Calculated properties

compound & space group & case & functional & remark & average volume per atom [Å³/atom] & experiment \\
\hline
AgLaPd$_{2}$Pt$_{2}$ & Imm2 & - & SevenNet-0 (machine-learned potential) & - & 18.9 & - \\
wurtzite ZnO & P63mc & +1% uniaxial strain along [11-20] & HISS & - & 11.7 & unstrained ZnO (P63mc): volume 11.90 Å³/atom (293 K, diffraction) \\
ordered K$_{2}$NaAs$_{0.5}$P$_{0.5}$ & P$\bar{6}$m2 & - & PBEsol & - & 30.7 & - \\
ordered Mg$_{0.75}$Zn$_{0.25}$O & Pm & - & PBEsol & - & 11.9 & - \\
Al$_{2}$InP$_{3}$ & I$\bar{4}$m2 & under 2 GPa pressure & GFN1-xTB (tight binding) & - & 22.5 & - \\
ordered ZnSe$_{0.6}$Te$_{0.4}$ & R3m & - & HSE06 & - & 25.5 & - \\
C$_{2}$Cr$_{2}$Nb & R$\bar{3}$m & ε_[1$\bar{1}$00] = +0.75%, uniaxial & r2SCAN & - & 10.5 & - \\
CuMoNiTi$_{3}$ & I4/mmm & - & r2SCAN & - & 14.5 & - \\
B$_{2}$CuFe & Imm2 & - & HISS & doubtful: a missing or small moment may come from starting with too little spin, or none & 8.8 & - \\
τ-manganese aluminum & P4/mmm & ε_[100] = -1%, uniaxial & r²SCAN+rVV10 & - & 13.3 & - \\
LaIr2B2N & Fmmm & - & r2SCAN & - & 12.8 & - \\
AlBaInTe$_{4}$ & P4/nbm & - & MACE-MPA-0 (machine-learned potential) & - & 39.4 & - \\
CaMg$_{5}$P$_{4}$ & P$\bar{3}$m1 & - & LDA & - & 19.6 & - \\
Cu$_{2}$MoNi & P4mm & - & PET-OMat-S (machine-learned potential) & - & 12.5 & - \\
Hf$_{3}$Pb & Pm$\bar{3}$m & - & HSE06 & - & 22.4 & - \\
TaNb3C3 & R3m & - & r²SCAN+SOC & - & 12.4 & - \\